Calculated properties

We ran PBEsol on Mg4RhAg (P4/mmm) (at 3 GPa) and found that its volume is 17.0 Å³/atom. When NiSi (Pmmn) (+3.38% shear strain between [001] and [010]) is calculated with PET-OMat-S (machine-learned potential), the energy relative to the unstrained cell is 4.709 meV/atom and the shear stress is 3.897 GPa. We ran GW (G₀W₀@HSE06) on B2AsSb (R3m) (ε_[1-100] = +1.5%, uniaxial) and found that its calculated band gap is 1.26 eV. We ran r2SCAN on TiZr3 (Pm-3m) and found that its phonon-limited resistivity at 300 K is 43.2 μΩ cm. We ran PET-OMAD-S (machine-learned potential) on RbCdPBr3Cl3 (P1) and found that its lowest optical phonon at the zone centre (negative if imaginary) is 21.08 cm⁻¹. We ran WC on TiMoAl2 (Imm2) and found that its density of states within about 0.2 eV of the Fermi level is 0.728 states/eV per atom and its mean Fermi velocity is 2.578 10⁵ m/s. We ran WC on MgScNO (P4/mmm) (at 10 GPa) and found that its volume is 10.1 Å³/atom. When Hf2NiAl (Pmm2) is calculated with HISS (remark: without LO-TO splitting), the top optical phonon is 346 cm-1. We ran PBEsol on MAX-phase V2CGe and found that its density of states within about 0.2 eV of the Fermi level is 0.658 states/eV per atom. When HfS3 (P2_1/m) (ε_[010] = -4.5%, uniaxial) is calculated with LDA, the calculated band gap is 0.39 eV. As measured, unstrained HfS3 (ZrSe3 type, P21/m) has an optical gap of 2.8 eV (optical absorption). We ran MACE-MPA-0 (machine-learned potential) on Ba2Ag2SnAs (P-6m2) and found that its bulk modulus is 33 GPa. We ran PBEsol on InGa3AlN5 (Imm2) and found that its lowest optical phonon at the zone centre (negative if imaginary) is 97.83 cm⁻¹. We ran MACE-MPA-0 (machine-learned potential) on Ba5TeSe4 (Immm) and found that its volume is 38.5 Å³/atom. We ran r2SCAN on In3Al2N5 (R3m) (remark: without LO-TO splitting) and found that its top optical phonon is 788 cm-1. When Nb2CSi (P63/mmc) is calculated with PBEsol, the elastic constant C33 is 334.2 GPa, the elastic constant C44 is 197.4 GPa, the Poisson's ratio (Hill average) is 0.275, the longitudinal speed of sound in a polycrystal is 7.402 km/s, the transverse speed of sound in a polycrystal is 4.122 km/s and the elastic Debye temperature is 571.9 K. We ran r2SCAN on Co2Sn3Pb (Fmm2) (at 8 GPa) and found that its lowest optical phonon at the zone centre (negative if imaginary) is 102.9 cm⁻¹. We ran PBEsol on RhIn2 (Cmc2_1) (ε_[001] = +3%, uniaxial) and found that its density of states within about 0.2 eV of the Fermi level is 0.401 states/eV per atom, its energy relative to the unstrained cell is 3.095 meV/atom and its uniaxial stress, positive in tension is 1.566 GPa. When Pt3Cd (Pm-3m) (in the unit cell of Pt3Ag) is calculated with LDA (remark: doubtful), the mean Fermi velocity is 4.034 10⁵ m/s. We ran HSE06 on LuBS3 (C2/m) (on the lattice of LaBS3) and found that its calculated smallest direct gap is 3.106 eV. We ran r2SCAN+D3(BJ) on Sc2Pt3Al (R-3m) and found that its energy of formation is -1.24 eV/atom. When LiRhS2 (P-3m1) is calculated with r2SCAN+D3(BJ), the mean electron mass is 0.60 m_e. When SrCu2Si (P6_3/mmc) (in the unit cell of CaCu2Si) is calculated with HSE06, the density of states within about 0.2 eV of the Fermi level is 0.234 states/eV per atom. When KHgF (P4/nmm) is calculated with PET-MAD-S 1.6 (machine-learned potential) (remark: without LO-TO splitting), the top optical phonon is 224 cm-1. We ran MACE-MPA-0 (machine-learned potential) on Ti2PtPdIn2 (P-6m2) and found that its shear modulus (Hill average) is 28.27 GPa, its Young's modulus (Hill average) is 78.56 GPa, its elastic constant C11 is 201.8 GPa, its elastic constant C12 is 142.3 GPa, its elastic constant C13 is 62.83 GPa and its elastic constant C33 is 162.1 GPa. We ran MS1 on B19 WIr (Pmma) (+0.75% (100) biaxial strain) and found that its density of states within about 0.2 eV of the Fermi level is 0.594 states/eV per atom, its mean Fermi velocity is 5.859 10⁵ m/s, its energy relative to the unstrained cell is 3.696 meV/atom and its mean in-plane stress, positive in tension is 5.463 GPa. We ran PBEsol on BP (R-3m) and found that its lowest optical phonon at the zone centre (negative if imaginary) is 196.1 cm⁻¹, its mean lattice thermal conductivity at 300 K is 362.8 W/(m K), its lattice thermal conductivity across the c axis at 300 K is 389.9 W/(m K), its lattice thermal conductivity along the c axis at 300 K is 308.8 W/(m K) and its mean lattice thermal conductivity at 300 K with a single isotope of each element is 397.6 W/(m K). When BP (F-43m) is measured, the thermal conductivity is 490 W/(m K) (295 K, time-domain thermoreflectance), the thermal conductivity is 490 W/(m K) and the thermal conductivity is 540 W/(m K). When YNiHgGe2 (I-4m2) (+2.25% (001) biaxial strain) is calculated with MACE-MPA-0 (machine-learned potential), the volume is 19.8 Å³/atom. When Sc2YN3 (P-3m1) is calculated with PET-OMAD-S (machine-learned potential), the elastic constant C44 is 148.0 GPa, the Poisson's ratio (Hill average) is 0.190, the longitudinal speed of sound in a polycrystal is 8.719 km/s, the transverse speed of sound in a polycrystal is 5.395 km/s and the elastic Debye temperature is 770.1 K. We ran WC on Cr2Co (Fd-3m) (-0.5% biaxial strain in the (111) plane) (remark: doubtful: the average over energy may be far from the value at the Fermi level itself, and can even change the other way) and found that its density of states within about 0.2 eV of the Fermi level is 1.083 states/eV per atom. When MgScCu2 (Fm-3m) (+2% equibiaxial strain in (111), other strain components zero) is calculated with PBEsol (remark: without LO-TO splitting), the top optical phonon is 269 cm-1. We ran LDA on Al2PAsO8 (Cmmm) and found that its calculated band gap is 1.70 eV. We ran HSE06 on Ba4Hf3O10 (I4/mmm) ([100]–[001] shear strain: +2.25%) (remark: without LO-TO splitting) and found that its top optical phonon is 713 cm-1.